HSE06 gives Na5LiCl6 in C2/m a computed least direct gap of 6.66 eV and a computed band gap with spin-orbit coupling of 6.62 eV. HSE06 gives KLaTiS4 in P21/m a computed least direct gap of 3.10 eV and a computed band gap with spin-orbit coupling of 3.03 eV. r2SCAN+U gives La3NpO6Cl3 in P63/m a computed least direct gap of 1.84 eV and a computed band gap with spin-orbit coupling of 1.73 eV. GW (G0W0 from r2SCAN) gives CrFeP in Pnma a computed least direct gap of 0.59 eV, a computed band gap with spin-orbit coupling of 0.48 eV, a quasiparticle weight at valence top of 0.68 and a quasiparticle weight at conduction bottom of 0.69. HSE06 predicts that TlBaAsS4 in P21/m has a computed least direct gap of 2.57 eV, a computed band gap with spin-orbit coupling of 2.48 eV and a computed least direct gap with spin-orbit coupling of 2.53 eV. r²SCAN gives Sr2ErBiO6 in P21/c (remark: 4f levels left out) a computed least direct gap of 2.96 eV, a computed band gap with spin-orbit coupling of 2.80 eV and a computed least direct gap with spin-orbit coupling of 2.98 eV. As measured, MoSeS (P3m1) has a band gap of 1.96 eV (film, 1 layer, 13 K, scanning tunnelling spectroscopy). GW (G0W0 from r2SCAN) gives 3R-MoSeS in R3m a computed least direct gap of 1.96 eV, a quasiparticle weight at valence top of 0.74, a quasiparticle weight at conduction bottom of 0.76, a computed band gap with spin-orbit coupling of 1.25 eV and a computed least direct gap with spin-orbit coupling of 1.87 eV. HSE06 gives SrCrP2O7 in P21/c a computed least direct gap of 4.55 eV. As measured, LiTaO3 (R3c) has a smallest direct gap of 4.9 eV (298 K) and a band gap of 4.7 eV. HSE06 gives lithium tantalate in P4mm a computed least direct gap of 4.86 eV, a computed band gap with spin-orbit coupling of 3.81 eV and a computed least direct gap with spin-orbit coupling of 4.77 eV. HSE06 predicts that MgP2 in Cmce has a computed least direct gap of 1.30 eV and a computed band gap with spin-orbit coupling of 1.30 eV. GW (G0W0 from r2SCAN) gives Mg5SeS4 in I4/mmm a computed least direct gap of 4.63 eV, a quasiparticle weight at valence top of 0.79, a quasiparticle weight at conduction bottom of 0.83, a computed band gap with spin-orbit coupling of 4.39 eV and a computed least direct gap with spin-orbit coupling of 4.54 eV. HSE06 predicts that CoMnSe2 in P-4m2 has a computed least direct gap of 2.30 eV. HSE06 gives SnB12H12 in C2/c a computed least direct gap of 4.31 eV, a computed band gap with spin-orbit coupling of 4.22 eV and a computed least direct gap with spin-orbit coupling of 4.22 eV. GW (G0W0 from r2SCAN) predicts that Se2S in C2 has a computed least direct gap of 2.41 eV, a quasiparticle weight at valence top of 0.75, a quasiparticle weight at conduction bottom of 0.75, a computed band gap with spin-orbit coupling of 2.24 eV and a computed least direct gap with spin-orbit coupling of 2.37 eV. HSE06 predicts that Ca2PoI2 in P-3m1 has a computed least direct gap of 3.63 eV, a computed band gap with spin-orbit coupling of 2.30 eV and a computed least direct gap with spin-orbit coupling of 2.91 eV. HSE06 predicts that C7H8Cl2O4 in C2 has a computed least direct gap of 5.34 eV and a computed band gap with spin-orbit coupling of 5.31 eV. r2SCAN+U predicts that BaMn2Fe4O11 in Cc has a computed least direct gap of 1.55 eV. HSE06 predicts that BaCaGa4O8 in Imm2 has a computed least direct gap of 4.93 eV and a computed band gap with spin-orbit coupling of 4.92 eV. HSE06 gives Pb4CdF10 in R-3m a computed least direct gap of 5.41 eV, a computed band gap with spin-orbit coupling of 4.99 eV and a computed least direct gap with spin-orbit coupling of 5.28 eV. HSE06 predicts that BaMgTe2O7 in Ama2 has a computed least direct gap of 3.83 eV, a computed band gap with spin-orbit coupling of 3.81 eV and a computed least direct gap with spin-orbit coupling of 3.83 eV. HSE06 predicts that EuGa2O4 in Ama2 has a computed least direct gap of 1.00 eV. HSE06 predicts that Sr3CdO4 in Cmmm has a computed least direct gap of 3.72 eV and a computed band gap with spin-orbit coupling of 3.55 eV. HSE06 predicts that La2SiO4(CN2) in P21/c has a computed least direct gap of 5.63 eV and a computed band gap with spin-orbit coupling of 5.49 eV. HSE06 gives CaAg(SeO3)2 in C2/c a computed least direct gap of 1.91 eV.